DFT results

a Pb4SSe3(010) slab in C2/m (slab thickness = 10.7 Å) was studied in HSE06, where its calculated band gap equals 0.78 eV.
Within PBEsol, Zn3S2Te in Imm2 is found to have a calculated band gap of 1.14 eV.
Within LDA, ScSbS in P4/nmm is found to have a calculated band gap of 0.00 eV.
Within r2SCAN, Ba2LaRuS5O in I4mm (remark: not the ground state) is found to have a calculated band gap of 0.00 eV.
Within PBEsol, Cd2SiGeP3As in P1 is found to have a calculated band gap of 1.03 eV.
Within HSE06, SnS (stannous sulfide) in Cmc2_1 is found to have a calculated band gap of 1.37 eV. Experiment gives SnS (herzenbergite, Pnma) a band gap of 1.1 eV (indirect).
A (11-20)-oriented surface of Ni-In compound Ni2In3 in P-3m1 (slab thickness = 8.7 Å) was studied in HISS, where its calculated band gap equals 0.00 eV.
Within HISS, the hafnium zirconium gallium antimonide Hf4Zr2GaSb2 in Amm2 is found to have a calculated band gap of 0.00 eV.
A (100)-oriented surface of magnesium mercury zinc telluride Mg2HgZn2Te5 in Imm2 (slab thickness = 8.9 Å) was studied in HISS, where its calculated band gap equals 2.83 eV.
Within HSE12s, the (010) surface of Ba2SrAl2As4 in C2/m (6.2 Å film) is found to have a calculated band gap of 0.54 eV.
the titanium vanadium platinum nitride Ti2VPtN in Cmmm was studied in PBEsol (remark: doubtful: it relaxed to a cell whose proportions differ from the given one's by over 8%), where its calculated band gap equals 0.00 eV.
A (110)-oriented slab of Fe-Ir-Al compound Fe4IrAl5 (slab thickness of about 8 Å) was studied in HSE12, where its calculated band gap equals 0.00 eV.
Within HSE06, a (001)-oriented slab of Nb-V-Mo compound NbV6Mo2 (approximately 9 Å thick, indexed in the ordered unit cell, with Ti on the outermost V sites) is found to have a calculated band gap of 0.00 eV.
Within PBEsol, Sn4Hg2S3Te3 in Pm is found to have a calculated band gap of 0.32 eV.
Within HSE06, a (10-10)-oriented surface of Nb-Rh-Al compound Nb2RhAl3 in P6_3/mmc (slab thickness = 4.5 Å) is found to have a calculated band gap of 0.00 eV.
Within r2SCANh, the rubidium lithium dysprosium bromide Rb2LiDyBr6 in P4/mmm is found to have a calculated band gap of 2.52 eV.
Within HSEsol, a (010)-oriented surface of Sc-Mn-Rh compound Sc2MnRh3 in Cmmm (slab thickness = 19.7 Å) is found to have a calculated band gap of 0.00 eV.
the Sc-Ti-Ir compound ScTiIr in P-62m was studied in r2SCAN+SOC, where its calculated band gap equals 0.00 eV.
A (11-20)-oriented surface of Ru-Ni-Cu compound RuNi2Cu in P-6m2 (slab thickness = 3.8 Å) was studied in PBEsol, where its calculated band gap equals 0.00 eV.
The (010) surface of Ba3IrO6 in C2/m (6.0 Å film) was studied in PBEsol (remark: not the ground state), where its calculated band gap equals 0.20 eV.
Within LDA, a (11-20)-oriented surface of calcium antimonide CaSb in P6_3/mmc (slab thickness = 14.2 Å) is found to have a calculated band gap of 0.00 eV.
a CaTlSbCl6(11-20) slab in P312 (slab thickness = 7.0 Å) was studied in mBEEF, where its calculated band gap equals 3.61 eV.
SrZnO2 in Pna21 was studied in HISS, where its calculated band gap equals 4.48 eV. In experiments on SrZnO2 (Pnma), the band gap is 3.95 eV (nanostructure, optical absorption edge).
Within r2SCAN+D3(BJ)-ATM, the (100) surface of RbK2PtO4 in I-4m2 (12.7 Å film) is found to have a calculated band gap of 0.00 eV.